DFT results

Formula	Symmetry	Case	experimental value	Functional	Remark	Cell volume per atom [A^3/atom]
barium nickelate	P6_3mc	-	volume = 13.20 Å³/atom (diffraction)	mBEEF	-	13.5
Ga2AlAsS3	Cm	-	-	GGA-PBEsol	-	22.2
Nb<sub>2</sub>Ta<sub>2</sub>CN	#156	-	-	SOGGA	-	13.4
HgLi<sub>2</sub>GeS<sub>2</sub>Se<sub>2</sub>	#5	-	-	GGA-PBEsol	-	22.4
Ga<sub>2</sub>B<sub>4</sub>As<sub>3</sub>Sb<sub>3</sub>	#156	-	-	HSE	-	18.8
Si<sub>2</sub>CGe	#42	-	-	BEEF-vdW	-	16.7
Cd<sub>3</sub>Mg<sub>2</sub>S<sub>5</sub>	#160	biaxial ε<sub>∥</sub> = +0.75%, (0001) plane	-	r²SCAN	-	24.5
SnAg<sub>2</sub>GeBr<sub>6</sub>	#146	-	-	r²SCAN	doubtful: this method may have relaxed the cell to another structure than the given one	32.4
CdI2-type hafnium disulfide	-	pressure: 2 GPa	-	HSE06+D3	-	21.2
AgMgSe<sub>2</sub>O<sub>6</sub>	#12	+2.4% [100] uniaxial strain	-	GGA-PBEsol	-	14.9
Ti<sub>6</sub>Zr<sub>2</sub>HfCN<sub>2</sub>	#8	-	-	DFT-LDA	-	14.5
orthorhombic SiS2	Ibam	-	volume = 24.65 Å³/atom (diffraction)	r2SCAN+D3(BJ)	-	24.3
In3AlN2Sb2	Pm	-	-	r²SCAN	-	20.5
ZnSb<sub>2</sub>Te	#160	-	-	optB86b-vdW+U	-	31.2
RhPt	#166	-	-	r²SCAN	-	14.5
MgSr<sub>2</sub>Sb<sub>2</sub>	#36	-0.8% [001] uniaxial strain	-	r²SCAN	-	34.2
CuScOSe	#129	-	-	SCAN+rVV10	-	14.6
RbBi2	Fd-3m	-	-	r²SCAN	-	37.4
Al<sub>3</sub>Cu<sub>2</sub>La	#191	-	-	r2SCAN+rVV10	-	17.5
GaNiP	#216	-	-	r²SCAN	-	13.9
Au<sub>2</sub>Ta<sub>3</sub>	#139	-	-	r²SCAN	-	17.6
Ga<sub>4</sub>InPSb<sub>4</sub>	#82	-	-	HSE	-	28.0
cubic hafnia	#225	-	volume = 11.15 Å³/atom (diffraction)	WC	-	10.7
ZnAgAu<sub>2</sub>	#225	pressure: 16 GPa	-	HSE	-	15.2
Sr2Sb2O2S3	C2/m	-2.4% biaxial strain in the (001) plane	-	GGA-PBEsol	-	20.6
AgSrBa	#107	-	-	HSE	-	42.1
In<sub>6</sub>Zr	#225	-	-	HSE	-	25.0
PdNiSi<sub>4</sub>	#123	-	-	PET-OMat-S (machine-learned potential)	-	14.8
CoCu<sub>2</sub>I<sub>4</sub>	#121	-	-	MACE-MPA-0 (machine-learned potential)	-	31.8
Bi<sub>4</sub>CdZnSr<sub>4</sub>	#8	biaxial ε<sub>∥</sub> = +3.6%, (001) plane	-	r²SCAN	-	35.8
zinc blende aluminum arsenide	#216	-	volume = 22.67 Å³/atom (diffraction)	PET-OMat-S (machine-learned potential)	-	23.6
TlCoCl3	P63/mmc	-1.6% biaxial strain in the (10-10) plane	-	r²SCAN	-	24.1